InBi (indium monobismuthide) (F-43m, #216) by TASK → calculated bandgap energy 0.00 eV
In4As2NP (Cm, #8) by GGA-PBEsol → calculated bandgap energy 0.00 eV
TiIr2Zn (P4/mmm, #123) by HSE → calculated bandgap energy 0.00 eV
FeAs2O (Pmc21, #26), uniaxially strained by -3.6% along [100], zero transverse strain by r²SCAN+D3(BJ) → calculated bandgap energy 0.60 eV
LaGdY2Bi2 (C2/m) by HSE → calculated bandgap energy 0.00 eV
Ba3Sc4O9 (R-3, #148), (11-20) biaxial strain, ε∥ = +4.5%, ε⊥ = 0 by r²SCAN → calculated bandgap energy 3.74 eV
BaSiP2O8 (C2/m), at 3 GPa by GW (G₀W₀@HSE06) → calculated bandgap energy 8.80 eV
GaAl5PAs5 (P3m1, #156), -1.2% isotropic strain within the (0001) plane by DD-r²SCANH → calculated bandgap energy 2.22 eV
SrZnO2 (strontium zincate) (R-3m, #166), at a pressure of 3 GPa by r²SCAN → calculated bandgap energy 2.90 eV; vs experiment: SrZnO2 (Pnma): band gap 3.95 eV (nanostructure, optical absorption edge)
TaGa3 (Fmmm, #69) by GGA-PBEsol (remark: doubtful: it relaxed to a cell whose proportions differ from the given one's by over 8%) → calculated bandgap energy 0.00 eV
InSnTe3 (P-31m, #162) by HISS → calculated bandgap energy 0.89 eV
Mg2HfZr7Zn2 (I4mm) by HSE → calculated bandgap energy 0.00 eV
TaTi3Sb2P2 (P3m1, #156) by HSE → calculated bandgap energy 0.00 eV
LiAsSe2 (R3m, #160) by PBE0 → calculated bandgap energy 1.70 eV; vs experiment: LiAsSe2 (Cc): optical gap 1.06 eV (at an unstated temperature)
CaTi2Ir2 (I4/mmm, #139), at a pressure of 7.5 GPa by HSE → calculated bandgap energy 0.00 eV
LaAl2B2 (P-3m1, #164) by HSE → calculated bandgap energy 0.00 eV
ZrAuAg2 (I-4m2, #119) by optB88-vdW → calculated bandgap energy 0.00 eV
Li4SrAs2 (R-3m, #166) by HSE → calculated bandgap energy 1.48 eV
MgZrIrCu (F-43m, #216) by r²SCAN → calculated bandgap energy 0.00 eV
MgIn2ZnF6 (Fm-3m) by evGW0@r²SCAN → calculated bandgap energy 5.05 eV
In2ZrF6 (P-3m1), -3.6% biaxial strain in the (0001) plane by HSE → calculated bandgap energy 3.74 eV
BeZnSeTe (R3m, #160) by GGA-PBEsol → calculated bandgap energy 1.42 eV
AlB4N5 (I-4), +1.5% biaxial strain in the (001) plane by GGA-PBEsol → calculated bandgap energy 3.70 eV
Cs2TaOBrCl4 (I4mm) by HSE → calculated bandgap energy 3.50 eV